| formula | symmetry | case | functional | remark | result | expt. |
|---|---|---|---|---|---|---|
| defect stannite zinc indium selenide | I-42m, #121 | - | PET-MAD-S 1.6 (machine-learned potential) | - | lattice thermal conductivity at 300 K, averaged over x, y and z 5.677 W/m·K; κL perpendicular to c at 300 K 5.561 W/m·K; c-axis lattice thermal conductivity at 300 K 5.909 W/m·K; directionally averaged lattice thermal conductivity at 300 K without isotope scattering 5.785 W/m·K | - |
| Ti2Ta3 | C2/m | - | SevenNet-0 (machine-learned potential) | - | E_f -0.01 eV atom⁻¹ | - |
| C3 Nb4 Ti2 | P-3m1, #164 | - | LDA | - | mean density of states in a window of roughly ±0.2 eV centred on EF 0.841 states/eV per atom | - |
| Bi1 La2 N1 | P4/nmm, #129 | - | MACE-MPA-0 (machine-learned potential) | - | E_f -1.31 eV atom⁻¹ | - |
| Cd1 Mg1 Se4 Sn1 Zn1 | I-4, #82 | - | r²SCAN | - | lowest zone-centre optic mode frequency (negative when imaginary) 42.61 cm-1 | - |
| rutile germanium(IV) oxide | - | shear strain of +4.5% between the [001] and [110] directions | GGA-PBEsol | doubtful: two programs disagree under PBEsol | theoretical band-gap energy 1.42 eV | unstrained GeO2 (rutile, P42/mnm): band gap 4.68 eV (10 K, optical absorption) |
| Au2 Ca1 Sr1 Zn1 | Imm2, #44 | ε_[001] = +1%, uniaxial | GGA-PBEsol | - | mean density of states in a window of roughly ±0.2 eV centred on EF 0.457 states/eV per atom; energy difference ΔE with respect to the unstrained lattice 0.480 meV atom⁻¹; uniaxial stress (+ tensile, − compressive) 0.619 GPa | - |
| nickel trialuminide | C2/m, #12 | ε_[100] = -1%, uniaxial | r²SCAN | - | lattice parameter along the a axis 8.799 Å; lattice parameter b 2.787 Å; c-axis lattice parameter 4.610 Å; crystallographic density Dx 4.192 g/cm^3; average nearest-neighbor distance 2.567 Å; smallest first-neighbour distance of aluminum 2.552 Å | unstrained NiAl3 (Pnma): density 4 g/cm³ |